Calculated properties

Compound  Space group  Case  Theory  Remark  Result  observed
monoclinic CuCl$_4$  P2$_1$/c  -  r²SCAN+rVV10  the magnetic order is undecided  total magnetic moment per atom 0.0 μB per atom  -
cubic Cs$_2$Te  Fm$\bar{3}$m  -  r²SCAN+rVV10  -  theoretical band gap 2.1 eV  Cs2Te (Pnma): band gap 3.3 eV
orthorhombic TiRhSi  Pnma  -  DFT (r2SCAN)  -  mass per unit volume 6.91 g/cm³; cohesive energy of the solid 5.96 eV/atom; density of states at the Fermi level 0.83 per eV per atom  -
orthorhombic Ba$_3$Ag$_2$AuBi$_3$  Cmcm  -  DFT (r2SCAN)  -  mass per unit volume 8.03 g/cm³; signed distance to the hull of all other phases (positive above) 4 meV atom⁻¹; cohesive energy of the solid 3.30 eV/atom; density of states at the Fermi level 0.018 per eV per atom  -
orthorhombic CsCu$_2$Cl$_3$  Cmcm  -  r²SCAN+rVV10  -  mass per unit volume 4.10 g/cm³; cohesive energy of the solid 3.37 eV/atom  -
RaLa2U2O10  R-3m  -  DFT (r2SCAN)  -  ΔE$_f$ -3.5 eV/atom  -
orthorhombic MgGeN2  Pna21  -  DFT (r2SCAN)  -  mass per unit volume 4.42 g/cm³; signed distance to the hull of all other phases (positive above) -255 meV atom⁻¹; cohesive energy of the solid 4.53 eV/atom  density 4.41 g/cm³ (X-ray density, X-ray powder diffraction)
rhombohedral IrO$_3$  R$\bar{3}$c  -  r²SCAN+rVV10  -  V/N 10 Å³/atom  -
monoclinic Ni$_3$Fe$_3$Se$_5$S$_3$  Pm  -  DFT (r2SCAN)  -  max. atomic moment 3.44 μ_B; magnetic polarization J 0.01 T; magnitude of the spin polarization at the Fermi level 63 %; energy of the lowest non-ferromagnetic order relative to the ferromagnetic state -55 meV per magnetic atom  -
FeZrF6  P-1  -  r²SCAN+U  the magnetic order is undecided  total magnetic moment per atom 0.5 μB per atom  -
triclinic CoGeF$_8$  P$\bar{1}$  -  r²SCAN+U  -  mass per unit volume 3.87 g/cm³; signed distance to the hull of all other phases (positive above) -1 meV atom⁻¹  -
monoclinic CsBi  P2$_1$/c  -  r²SCAN+rVV10  -  ΔE$_f$ -0.5 eV/atom  -
Si2O3ClF  P1  -  r²SCAN+rVV10  -  theoretical ΔE (lowest direct gap − fundamental gap, free-standing 1L) 0.00 eV; monolayer ionization potential 8.94 eV; vacuum potential step across an isolated monolayer 0.48 eV; theoretical band gap increase from bulk to freestanding monolayer 0.50 eV; areal magnetization of an isolated monolayer 0 μB per nm²  -
hexagonal BaCrSe$_3$  P6$_3$/mmc  -  DFT (PBE)  -  total magnetic moment per atom 0.0 μB per atom  -
rhombohedral Ba$_4$Co$_2$Sc$_2$O$_{11}$  R$\bar{3}$m  -  r²SCAN+U  -  ΔE$_f$ -2.7 eV/atom  -
FeCl3  Pnnm  -  r²SCAN+U+rVV10  -  total magnetic moment per atom 0.0 μB per atom  -
tetragonal Ca$_3$Mg$_2$B$_{14}$  I4/mmm  nonmagnetic calculation  DFT (r2SCAN)  -  V/N 12 Å³/atom  -
EuTiNb2N4  P-3m1  -  the learned potential PET-OMATPES, at its own relaxed structure and not DFT's  -  volume V after geometry optimisation with a machine-learned force field 11.44 Å³/atom; formation energy from a machine learning potential at its own optimized geometries -1.415 eV/atom; ML-potential decomposition energy (negative if stable, all structures relaxed with the same potential) 21 meV atom⁻¹  -
rhombohedral K$_6$Mg$_5$(CO$_3$)$_8$  R$\bar{3}$  -  r²SCAN+rVV10  -  ΔE$_f$ -2.1 eV/atom  -
NaNO3  Ccc2  -  DFT (r2SCAN)  -  V/N 19 Å³/atom  NaNO3 (R-3c): volume 12.28 Å³/atom (diffraction)
trigonal CsP$_2$N$_3$F$_2$  P31m  -  DFT (r2SCAN)  -  V/N 16 Å³/atom  -
triclinic S$_2$O$_3$Cl$_3$  P$\bar{1}$  -  r²SCAN+D4  -  V/N 21 Å³/atom  -
Rb2CuVS4  Fddd  -  r²SCAN+rVV10  -  total magnetic moment per atom 0.0 μB per atom  -
Ba3Ni2Tc2O12  R3m  -  r²SCAN+U  -  theoretical band gap 1.2 eV  -
RbLiAl2Se4  P31  -  HSEsol  -  signed distance to the hull of all other phases (positive above) 54 meV atom⁻¹  -
triclinic Li$_3$Sr$_3$Fe$_4$N$_6$  P1  -  DFT (PBE)  -  mass per unit volume 4.10 g/cm³; signed distance to the hull of all other phases (positive above) 27 meV atom⁻¹; cohesive energy of the solid 4.32 eV/atom; density of states at the Fermi level 0.22 per eV per atom  -
LiBaPO4  P31c  -  DD-r²SCANH with spin-orbit coupling  -  DD-r2SCANH minimum direct gap minus fundamental gap 0.00 eV  -
orthorhombic SrO$_3$  Aea2  -  DFT (r2SCAN)  -  V/N 14 Å³/atom  -
monoclinic MgV$_2$O$_3$  C2/m  -  r²SCAN+rVV10  -  ΔE$_f$ -2.5 eV/atom  -
monoclinic SrTi(PO$_4$)$_2$  C2/m  -  G0W0 with the Bethe-Salpeter equation (from r²SCAN)  -  theoretical E$_g$^opt (G0W0+BSE) 4.04 eV; lowest G₀W₀-BSE excitation energy at Q = 0 4.06 eV; theoretical electron–hole binding energy counted in the optical gap E$_{opt}$ 1.35 eV  SrTi(PO4)2 (phase not stated): optical gap 3.6 eV (UV absorption edge, UV-Vis absorption)
tetragonal Tm$_2$Pd$_2$Pb  P4/mbm  -  DFT (PBE)  4f levels left out  theoretical band gap 0.0 eV  -
orthorhombic LiCaAs  Pnma  -  hybrid DFT (HSE06)  -  total magnetic moment per atom 0.0 μB per atom  -